DFT results

| formula | space group | case | functional | remark | ionisation energy [eV] | expt. |
|---|---|---|---|---|---|---|
| ordered Hg0.5Zn0.5Cl2 | - | sheet | GGA-PBE | - | 7.47 | - |
| mohite (Cu2SnS3) | - | (010) face, 17.2 Å film | HSE | - | 5.62 | Cu2SnS3 (Cc): ionisation energy = 5.18 eV (powder, photoemission yield spectroscopy) |
| W2MoS4Se2 | - | sheet | HSE | doubtful | 6.19 | - |
| ordered InSe0.5S0.5 | R3m | sheet, 2 layers | PBE+D3 | doubtful | 5.71 | - |
| AsP | - | (11-20) film, about 9 Å thick | r²SCAN | - | 5.11 | - |
| CdZnSSe | P3m1 | (11-20) surface, 8.2 Å film | HSE06@PBE | - | 6.51 | - |
| Ta2O5 | Pmmn | (010) face, 6.5 Å film | r²SCAN | - | 5.87 | - |
| Si4H | - | sheet | GGA-PBEsol | - | 4.50 | - |
| Sn2Ge4Se3Te3 | Cm | (010) surface, 6.3 Å film | HSE06@PBE | - | 4.94 | - |
| Ge4SSeTe2 | P21/m | sheet, 1 layer | rev-vdW-DF2 | - | 4.65 | - |
| CsKSiF6 | F-43m | (110) face, 12.1 Å film | LDA | - | 7.99 | - |
| ordered PbS0.5Se0.5 | Pmn2_1 | (100) face, 6.4 Å film | HSEsol | - | 4.81 | - |
| AlAs | - | (110) face, 22.3 Å film | GGA-PBEsol | - | 5.34 | AlAs (F-43m): ionisation energy = 6 eV |
| wurtzite MgO | - | (11-20) face, 9.9 Å film | LDA | - | 5.84 | MgO (Fm-3m): ionisation energy = 6.7 eV (MIES) |
| InSb | - | (110) film, about 9 Å thick, with P for the outermost Sb | GGA-PBE | - | 4.88 | - |
| ordered Ga0.8Al0.2Sb | R3m | (11-20) face, 8.7 Å film | PBE0 | - | 5.24 | - |
| Ga2NP | P3m1 | (11-20) face, 5.3 Å film | vdW-DF2 | - | 5.62 | - |
| GeSi2 | C2/c | (001) face, 16.2 Å film, hydrogen-capped | BLYP | - | 4.29 | - |
| CsTlClI | P4mm | (110) face, 7.0 Å film | LDA | - | 5.23 | - |
| Bi2Sb2Se3Te3 | - | sheet | LDA | - | 5.57 | - |
| ScSbSe2Te | R3m | sheet, 1 layer | PBE+D3(BJ) | doubtful | 4.60 | - |
| 3R-MoSe2 | R3m | sheet, 4 layers | LDA | doubtful | 5.34 | - |
| α-cristobalite-like CO2 | - | (001) face, 4.2 Å film | WC | - | 8.81 | - |
| ThGeO4 | I41/a | (001) surface, 5.7 Å film | GGA-PBEsol | - | 6.64 | - |
| BN | P-6m2 | sheet, 4 layers | vdW-DF-cx | doubtful | 5.98 | - |
| GaAlNP | P3m1 | (11-20) face, 3.5 Å film | RPBE | - | 5.48 | - |
| α-CdSO4 | Pmn21 | (100) surface, 13.0 Å film | r²SCAN | - | 7.92 | - |
| Ga3As2Sb | P3m1 | (11-20) surface, 6.2 Å film | HSE | - | 5.25 | - |
| ZrGeO4 | I41/a | (001) surface, 13.2 Å film | HSE06@PBE | - | 8.84 | - |
| ordered Hf0.5Zr0.5S2 | C2/m | sheet, 1 layer | rev-vdW-DF2 | - | 6.60 | - |
| Si | - | (001) face, 5.5 Å film, hydrogen-capped | HSE06@PBE | - | 5.80 | - |
| ordered Sn0.25Ge0.75 | R3m | (11-20) face, 4.2 Å film, hydrogen-capped | r2SCAN+rVV10 | - | 5.06 | - |